First-principles data

| Compound | Space group | System | observed | Method | Remark | Result |
|---|---|---|---|---|---|---|
| LaCuO2 | - | (11-20)-oriented slab, ~8 Å thick, outermost La replaced by Y | - | GGA-PBE | - | ionization energy 4.36 eV |
| trigonal hafnium diboride | P-3m1 | neutral N_{i}, B-rich limit, 54-atom supercell | - | GGA-PBE | doubtful: it includes the strain energy of another functional's geometry | energy of formation 3.84 eV |
| trigonal H2NiO2 | P-3m1 | - | ordered moment 2 μB (beta, brucite type, powder, for Ni, neutron diffraction) | rev-vdW-DF2 | - | largest atomic spin magnetic moment 1.587 Bohr magnetons |
| In2Al4N5P | P3m1 | neutral In vacancy (4-fold site), 36-atom cell | - | GGA-PBEsol | - | electronic DOS in a window of about ±0.4 eV centered on the Fermi energy 0.233 states/eV per atom |
| TiCrCl6 | C2 | - | - | rev-vdW-DF2 | - | V/N 23.1 Å³/atom |
| rhombohedral Si3C | R3m | (11-20) face, 9.9 Å slab | - | GGA-PBE | doubtful | electronic DOS in a window of about ±0.2 eV centered on the Fermi energy 0.311 states/eV per atom |
| orthorhombic Mo2CSi | Pmn21 | (100) face, 7.5 Å slab | - | GGA-PBEsol | - | surface energy σ 2.91 J/m2 |
| B1 zinc oxide | - | (001) face, 6.5 Å slab | - | PET-OMAD-S (machine-learned potential) | - | surface energy σ 0.70 J/m2 |
| rutile osmium dioxide | - | H_{O}, site fraction 1/16 | - | vdW-DF-C09 | - | electronic DOS in a window of about ±0.4 eV centered on the Fermi energy 0.556 states/eV per atom |
| YBa2Cu3O7 | Pmmm | N substituting for O (site 2 of 4), 14.3% N | - | GGA-PBEsol | - | electronic DOS in a window of about ±0.4 eV centered on the Fermi energy 0.557 states/eV per atom |
| YScInN3 | - | (010)-oriented slab, film thickness ~7 Å, plane indexed on the ordered lattice, La replacing the outermost Y atoms | - | SCAN | - | calculated bandgap energy 1.56 eV |
| CaSnO3 | R-3 | (0001) surface, 20.3 Å film | CaSnO3 (Pnma): ionisation energy 8.207 eV (film, 17 nm, in situ UPS) | GGA-PBEsol | - | ionization energy 4.38 eV |
| TiSe2 | - | neutral Se-on-Ti antisite in a sheet, 36-atom cell | - | GGA-PBE | - | calculated gap between the highest occupied and lowest unoccupied levels 0.000 eV |
| K2ClBr | R-3m | - | - | GGA-PBE | - | cell length a 4.606 Å; unit-cell parameter c 22.62 Å; ρ_calc 2.320 g/cc; nearest-neighbor distance averaged over all atoms 3.235 Å; min. internuclear distance 3.209 Å |
| Ga2AlN3 | Cm | C substituting for N (site 3 of 6), 1 in 18 | - | GGA-PBEsol | doubtful: the moment doesn't fit the electron count, so bands are partly filled on this k-mesh | cell spin magnetic moment 0.651 Bohr magnetons; largest atomic spin magnetic moment 0.090 Bohr magnetons |
| rhombohedral TaSSe | R3m | - | TaSSe (phase not stated): band gap 0 eV (a metal, no gap) | PBE+D3(BJ) | - | calculated bandgap energy 0.00 eV |
| hexagonal Y2ScAlO6 | P-6m2 | (11-20) face, 3.5 Å slab | - | LDA | doubtful: it includes the strain energy of another functional's geometry | surface energy σ 1.25 J/m2 |
| NbWSi4 | P21/m | (010) surface, 4.6 Å film | - | GGA-PBEsol | - | electronic DOS in a window of about ±0.2 eV centered on the Fermi energy 0.789 states/eV per atom |
| monoclinic ordered BiSbS0.5Se2.5 | Pm | - | - | PET-OMAD-S+D3(BJ) (machine-learned potential) | - | formation energy per atom -0.33 eV/atom |
| In2Ga3AlP6 | C2 | - | - | PBE+D3 | - | electron effective mass m* 0.10 m_0 |
| MoCr2Ge6 | C222 | (001) surface, 20.0 Å film | - | r²SCAN | doubtful | surface energy σ 1.24 J/m2 |
| cubic ordered Hf0.75Ti0.25N | Pm-3m | - | - | r2SCAN+rVV10 | - | electronic DOS in a window of about ±0.4 eV centered on the Fermi energy 0.357 states/eV per atom |
| orthorhombic indium(I) iodide | Cmcm | - | formation enthalpy -116 kJ/mol (orthorhombic) | PBE+SOC | - | formation energy per atom -0.57 eV/atom |
| monoclinic ordered Si0.5Ge2.5N4 | Pm | C_{N} (site 1 of 8), site fraction 1/16 | - | MACE-MPA-0+D3(BJ) (machine-learned potential) | - | energy of substitution 2.68 eV |